Crystal  Space group  Case  Functional  Remark  ω_max(Γ) [cm^-1]  lab value
NbMo  #221  on the lattice of WMo  GGA-PBEsol  without LO-TO splitting  287  -
WMoS4  -  freestanding sheet, +0.75% biaxial strain in its plane  Stillinger-Weber (force field)  without LO-TO splitting  498  -
AuGaO2  P3m1  -  SevenNet-0 (machine-learned potential)  without LO-TO splitting  739  -
wurtzite ZnSe  P63mc  +2.4% biaxial strain in the (10-10) plane, other dimensions held  PET-OMAD-S (machine-learned potential)  without LO-TO splitting  196  unstrained ZnSe (zinc blende, F-43m): highest zone-centre phonon 205 cm⁻¹ (powder, 300 K, Raman scattering)
NaCl-type lanthanum phosphide  -  -  PET-OMAD-S (machine-learned potential)  without LO-TO splitting  146  -
Ga2AlP3  #119  at 8 GPa  GGA-PBE  without LO-TO splitting  476  -
Bi2SSeTe  -  sheet, +0.75% biaxial strain in its plane  PET-OMat-S (machine-learned potential)  without LO-TO splitting  208  -
cuprite-type silver oxide  -  -  r²SCAN  without LO-TO splitting  550  highest zone-centre phonon 540 cm⁻¹ (powder, 300 K, far-infrared absorption)
Ru2NiAl  #225  at 6 GPa  GGA-PBEsol  without LO-TO splitting  364  -
CdBr2  -  sheet  r²SCAN  without LO-TO splitting  180  -
sodium nitrite (NaNO2)  #44  -  GGA-PBEsol  without LO-TO splitting  1337  highest zone-centre phonon 1320 cm⁻¹ (ferroelectric, 298 K, A1 internal mode nu1, only TO modes listed)
ThO2  Fm-3m  +1% biaxial strain in the (001) plane  r²SCAN  without LO-TO splitting  456  unstrained ThO2 (Fm-3m): highest zone-centre phonon 465.7 cm⁻¹ (Raman)
ScInN2  #123  -1.5% uniaxial strain along [001]  PET-OMat-S+D3(BJ) (machine-learned potential)  without LO-TO splitting  553  -
Co3S4  Fd-3m  +2.25% biaxial strain in the (001) plane  MACE-MPA-0 (machine-learned potential)  without LO-TO splitting  347  Co3S4 (cubic thiospinel, Fd-3m): highest zone-centre phonon 389 cm⁻¹ (film, Raman spectroscopy)
trirutile-type lithium hexafluorotitanate  -  -4.5% biaxial strain in the (001) plane, other dimensions held  GGA-PBEsol  without LO-TO splitting  720  -
Ba2Ag2CTe  P-6m2  -  PET-OMAD-S (machine-learned potential)  without LO-TO splitting  208  -
WMoO6  Cmmm  -  PET-OMat-S (machine-learned potential)  without LO-TO splitting  965  -
GeSnO4  #14  -0.8% biaxial strain in the (001) plane  PET-MAD-S 1.6 (machine-learned potential)  without LO-TO splitting  814  -
trigonal tellurium  -  +1% biaxial strain in the (0001) plane  GGA-PBE  without LO-TO splitting  131  unstrained Te (crystalline tellurium, P3121): highest zone-centre phonon 142 cm⁻¹ (Raman scattering)
SrBaZr2O6  #38  -  r²SCAN  without LO-TO splitting  758  -
VFeNi6  #225  -  PET-OMat-S (machine-learned potential)  without LO-TO splitting  290  -
tetragonal barium titanate  -  +0.75% biaxial strain in the (001) plane  rigid-ion Morse (force field)  doubtful; without LO-TO splitting  643  unstrained BaTiO3 (P4mm): highest zone-centre phonon 519 cm⁻¹ (polycrystal, Raman)
GeSi3  #156  -1% biaxial strain in the (10-10) plane  LDA  without LO-TO splitting  503  Si0.75Ge0.25 (diamond-type random alloy, Fd-3m): highest zone-centre phonon 502 cm⁻¹ (film, 300 K, Raman scattering)
ZnO  P42/mnm  -  PBE+D3(BJ)  without LO-TO splitting  564  ZnO (P63mc): highest zone-centre phonon 551.7 cm⁻¹ (single crystal, 10 K, inelastic neutron scattering)
Cs2BrI  #123  -  BLYP  without LO-TO splitting  70  -
Cs2NaCl3  #164  -  RPBE+D3  without LO-TO splitting  180  -
LaYSc2O6  #123  -  r²SCAN  without LO-TO splitting  804  -
HfFeCo3Ni3  #99  -  PET-OMat-S (machine-learned potential)  without LO-TO splitting  264  -
CuGaSSe  #25  -  PET-MAD-S 1.6 (machine-learned potential)  without LO-TO splitting  317  -
VMoS5  #107  -  PET-OMAD-S (machine-learned potential)  without LO-TO splitting  527  -
PdRuSi2  #11  -  PET-OMat-S (machine-learned potential)  without LO-TO splitting  409  -
SrAg2Zn2  I4/mmm  -  revPBE  doubtful: it relaxed to a cell whose proportions differ from the given one's by over 8%; without LO-TO splitting  195  -